How well do first-principles methods describe CaZn2Sb2 (P-3m1)?

### Lattice constant c
| source | value | notes |
|---|---|---|
| DFT-PBEsol | 7.341 Å | calculated |
| DFT (LDA) | 7.242 Å | calculated |
| DFT-r2SCAN | 7.468 Å | calculated |
| DFT-PBE | 7.475 Å | calculated |
| lab | 7.464 Å | diffraction |

### Debye temperature
| source | value | notes |
|---|---|---|
| r2SCAN+rVV10 | 210 K | calculated |
| lab | 234 K | trigonal CaAl2Si2 type, calorimetric, specific heat |